Simulation summary

HfPd4Au4 (I4/mmm), (001) surface, 7.8 Å film
functional: BEEF-vdW
density of electronic states g(E) within roughly 0.2 eV on either side of the Fermi level: 0.406 states/eV per atom

Zr2Y2O7 (C2/m), (010) facet, t_film = 4.7 Å
functional: DFT-LDA
EA: 2.24 eV

Cs2TeO2F4 (C2/m), Vac_F^0 defect, 36 atoms/cell
functional: r2SCAN+rVV10
calculated maximum bandgap in the neighbourhood of the Fermi energy: 1.490 eV
calculated occupied-unoccupied gap: 1.490 eV

Sc5S2 (C2/c), (001) facet, t_film = 9.3 Å
functional: HSE12s
density of electronic states g(E) within roughly 0.2 eV on either side of the Fermi level: 0.915 states/eV per atom

Ag2RaSiS4 (I222)
functional: DFT (PBEsol)
energy at which optical absorption first reaches 10 per micrometre: 2.796 eV
reflectance at 589 nm: 24.28 %
refractive index n (λ = 589 nm): 2.943
Im(ñ) at 589 nm: 0.023
refractive index n (λ = 193 nm): 2.259
Im(ñ) at 193 nm: 1.727

Cu3PdLa3 (C2), Lu_La defect (12-fold site), substituted fraction x = 1/15
functional: HSE06 hybrid DFT
energy of substitution: 0.21 eV

Ba2La2ZnW2O12 (R-3), Ta substituting for W, 1 in 4
functional: DFT (PBEsol)
calculated maximum bandgap in the neighbourhood of the Fermi energy: 3.114 eV
calculated occupied-unoccupied gap: 0.000 eV
measured: undoped Ba2La2ZnW2O12 (R-3): band gap = 3.75 eV (powder, diffuse reflectance)

SiN2 (Pa-3), (001) facet, t_film = 8.9 Å
functional: HSEsol
calculated direct band gap: 4.783 eV